Computed values

Q: What does r2SCAN give for HfTiSn2S8 (C2/m)?
A: The CBM effective mass is 0.26 mₑ.

Q: What does LDA give for ilmenite-type MgGeO$_{3}$ (R$\bar{3}$) (+0.75% uniaxial strain along [11-20])?
A: The cell length a is 4.919 Å, the unit-cell edge length c is 13.59 Å, the density ρ is 5.048 g cm⁻³, the average distance from each atom to its closest neighbor is 1.888 Å, the shortest Ge–X distance (X in the first shell) is 1.858 Å and the distance from germanium to the furthest atom in its first coordination sphere is 1.952 Å.
When unstrained MgGeO3 (ilmenite, R-3) is measured, a = 4.936, c = 13.76 Å and the density is 4.97 g/cm³.

Q: What does PBE give for In$_{2}$GaAlSb$_{4}$ (P3m1)?
A: The enthalpy of formation is -0.12 eV atom⁻¹.

Q: What does PET-MAD-S 1.6 (machine-learned potential) give for Cs$_{2}$ZrF$_{4}$Cl$_{2}$ (P4/mmm) (remark: doubtful: it relaxed to a cell whose proportions differ from the given one's by over 8%)?
A: The average volume per atom is 24.7 Å³/atom.

Q: What does PBE give for CaCdO$_{2}$ (P4/mmm) (on the lattice of CaCuO2) (remark: doubtful: the k-mesh, or the interpolation on it, may be too coarse)?
A: The DOS within ~0.2 eV of E$_{F}$ is 0.144 states/eV per atom.

Q: What does LDA give for Pb$_{2}$TiRuO$_{6}$ (P4/mmm)?
A: The average volume per atom is 11.7 Å³/atom.

Q: What does LDA give for orthorhombic Ti$_{3}$Sn?
A: The average volume per atom is 16.9 Å³/atom.

Q: What does PET-OMat-S (machine-learned potential) give for Co$_{2}$Pt$_{3}$PdSi$_{3}$ (Amm2) (+2.25% uniaxial strain along [100])?
A: The average volume per atom is 13.9 Å³/atom.

Task: estimate the LDA result for B2 ScRu (+3% biaxial strain in the (111) plane).
Answer: wavenumber of the lowest-lying optical phonon at the Brillouin zone centre (negative if imaginary) 203.1 cm-1

Q: What does PBEsol give for FeCoB$_{2}$ (P2$_{1}$/m)?
A: The DOS within ~0.2 eV of E$_{F}$ is 0.669 states/eV per atom, the spin polarisation of the electronic states near the Fermi level is -67.28 % and the maximum atom-resolved spin moment is 0.979 μB.

Q: What does WC give for LaB$_{6}$ (Pm$\bar{3}$m) (at 4 GPa)?
A: The average volume per atom is 9.9 Å³/atom.
Measurements on LaB6 (Pm-3m) at ambient pressure find a volume of 10.26 Å³/atom (diffraction).

Task: estimate the rev-vdW-DF2 result for Sc$_{2}$Ge$_{2}$Te$_{5}$ (P$\bar{3}$m1).
Answer: cell length a 4.169 Å, unit-cell edge length c 17.06 Å, density ρ 5.646 g cm⁻³, average distance from each atom to its closest neighbor 2.916 Å, shortest Te–X distance (X in the first shell) 2.843 Å and distance from tellurium to the furthest atom in its first coordination sphere 3.065 Å

Task: estimate the GFN1-xTB (tight binding) result for Co$_{2}$Ni$_{6}$Si$_{3}$Ge (P3m1) (at 15 GPa).
Answer: average volume per atom 10.4 Å³/atom

Task: estimate the PBEsol result for HfTiMo2Si8 (Pm) (-1.6% biaxial strain in the (100) plane).
Answer: average volume per atom 14.2 Å³/atom

Q: What does AM05 give for a sheet of ScSbS3?
A: The valence band maximum below the vacuum level is 5.93 eV.

Q: What does PBE give for Rb$_{2}$VAs (P2$_{1}$2$_{1}$2$_{1}$)?
A: The cell length a is 6.030 Å, the unit cell dimension b is 8.122 Å and the unit-cell edge length c is 14.18 Å.